* CaMgAgY [F-43m], +1.2% uniaxial strain along [110]: PBEsol lowest ω_opt(Γ) (< 0 if imaginary) 68.81 cm⁻¹
* SrBi2SnO6 [R3], at 4 GPa: PBEsol+D3 computed direct gap Eg,dir 2.938 eV
* ordered Ba0.5Sr0.5RhCoAs2 [C222]: SOGGA ΔHf -0.70 eV atom⁻¹
* ordered Ga0.8Al0.2P0.8Sb0.2 [Imm2]: GFN1-xTB (tight binding) Debye temperature from elastic constants 344.8 K
* VW2C2N [Amm2]: HISS computed band gap 0.00 eV
* YLuO3 [Pnma], +1.5% biaxial strain in the (001) plane: r2SCAN E_strain 5.380 meV/atom, average in-plane normal stress (+ tensile, − compressive) 4.177 GPa
* CsAu [Fm-3m]: HSE06 average volume per atom 52.0 Å³/atom [experiment: CsAu (Pm-3m): volume = 38.60 Å³/atom (293 K, diffraction)]
* LuTiSn [P4/nmm]: r²SCAN+SOC average volume per atom 22.9 Å³/atom
* YBS3 [C2/m], +2.25% biaxial strain in the (001) plane: r2SCAN average volume per atom 18.6 Å³/atom
* NbVS3Te [P3m1]: rVV10 lowest ω_opt(Γ) (< 0 if imaginary) 23.02 cm⁻¹
* ScAgSSe [Cm]: r2SCAN computed direct gap Eg,dir 1.740 eV
* PtNiAl2 [Fm-3m]: r2SCAN D(E) averaged from about 0.2 eV below to about 0.2 eV above EF 0.372 states/eV per atom, average band velocity magnitude at EF 8.249 10⁵ m/s, Voigt–Reuss–Hill shear modulus 52.62 GPa, Hill-averaged Young's modulus 144.8 GPa, elastic stiffness constant C11 216.2 GPa, elastic stiffness constant C12 182.4 GPa
* Rb2AcYTe4 [P2/m]: PBEsol reciprocal of the direction-averaged inverse hole effective mass 0.386 m0, Voigt–Reuss–Hill shear modulus 15.59 GPa, Hill-averaged Young's modulus 39.28 GPa, Poisson's ratio (Hill) 0.260, vL (polycrystal) 3.013 km/s
* Ga3BP4 [R3m], -2% uniaxial strain along [0001]: evGW@r²SCAN computed band gap 1.71 eV
* cubic perovskite SrFeO3: HSE06 average volume per atom 11.3 Å³/atom
* ordered GeS0.2Se0.6Te0.2 [R3m], at 3 GPa: r2SCAN ΔV/V -7.721 %
* ordered Ga2.5Al0.5NP2 [P3m1], +1.6% biaxial strain in the (11-20) plane, other dimensions held: PET-OMat-S+D3(BJ) (machine-learned potential) E_strain 6.411 meV/atom, average in-plane normal stress (+ tensile, − compressive) 3.567 GPa
* Zr4AuGe [I422]: PBEsol elastic stiffness constant C33 161.4 GPa, elastic stiffness constant C44 66.23 GPa, unscreened plasma energy averaged over polarisation directions 3.041 eV, unscreened plasma energy in the basal plane 2.925 eV, unscreened plasma frequency along c 3.259 eV, (ρλ)_avg over directions 13.40 10⁻¹⁶ Ω m²
* MgRhSb [F-43m]: PBEsol+DMFT largest local d moment surviving at long times in the paramagnet 0.036 Bohr magnetons, highest instantaneous on-site magnetic moment of the d electrons 1.049 Bohr magnetons, quasiparticle mass renormalisation 1.068
* LuPd2Ga2 [I4/mmm], on the lattice of LuPd2Si2: HSE06 D(E) averaged from about 0.2 eV below to about 0.2 eV above EF 0.437 states/eV per atom
* CaRhNiSi2 [I-4m2]: SevenNet-l3i5 (machine-learned potential) (remark: without LO-TO splitting) highest optical phonon frequency at Γ 347 cm⁻¹
* ZnAgAl2 [P4/mmm]: HSE06 (remark: doubtful) average band velocity magnitude at EF 11.59 10⁵ m/s
* BeZn3Se2Te2 [Pmm2]: r2SCAN average volume per atom 24.1 Å³/atom
* Ge4SSeTe2 [R3m]: PET-OMat-S (machine-learned potential) lowest ω_opt(Γ) (< 0 if imaginary) 29.59 cm⁻¹
* LiInMn2Sn2 [Imma]: r2SCAN (remark: doubtful: two programs disagree under PBEsol) lattice constant b 6.226 Å
* VTe2 [P-3m1], +2.4% shear strain between [1-100] and [0001]: r²SCAN+SOC largest absolute orbital contribution to an atom's magnetic moment 0.022 Bohr magnetons
* Ge4Sn [C2/m]: HSE06 (remark: doubtful: it includes the strain energy of another functional's geometry) ΔHf 0.04 eV atom⁻¹
* SrCaMg4Si2Sn2 [Amm2]: PET-MAD-S 1.6 (machine-learned potential) (remark: without LO-TO splitting) highest optical phonon frequency at Γ 318 cm⁻¹
* Zr2TiNi [P4/mmm]: r2SCAN crystallographic density Dx 6.618 g cm⁻³, nearest-neighbor distance averaged over all atoms 2.826 Å, cell length a 3.173 Å, unit cell dimension c 7.201 Å, mean Ni-site bond distance (CN = 12) 2.906 Å
* ordered Sc2Sn0.5Si0.5O2 [Cmmm]: optPBE-vdW D(E) averaged from about 0.4 eV below to about 0.4 eV above EF 0.218 states/eV per atom
* LiCu2P2 [I4/mmm]: PBEsol elastic stiffness constant C33 221.8 GPa, elastic stiffness constant C44 42.79 GPa, Poisson's ratio (Hill) 0.327, vL (polycrystal) 5.781 km/s, shear sound speed (polycrystalline) 2.933 km/s, Debye temperature from elastic constants 406.8 K
* ordered AlAs0.5Sb0.5 [Pmn21]: r2SCAN average volume per atom 26.0 Å³/atom